Computed values

Formula & Space group & Case & Theory & Volume [Å³/atom] & observed \\
\hline
ZnAl₂Se₄ & I-42m & (110) in-plane biaxial strain of +1% & DFT-PBEsol & 24 & unstrained ZnAl2Se4 (I-4): volume 23.58 Å³/atom (diffraction) \\
Ca₂SSe & R-3m & (0001) in-plane biaxial strain of -0.75% & DFT-PBEsol & 24 & - \\
Sn₂HfSiO₆ & R3 & - & rVV10 & 16 & - \\
Au₆Ag & P4/mmm & - & EAM (force field) & 18 & - \\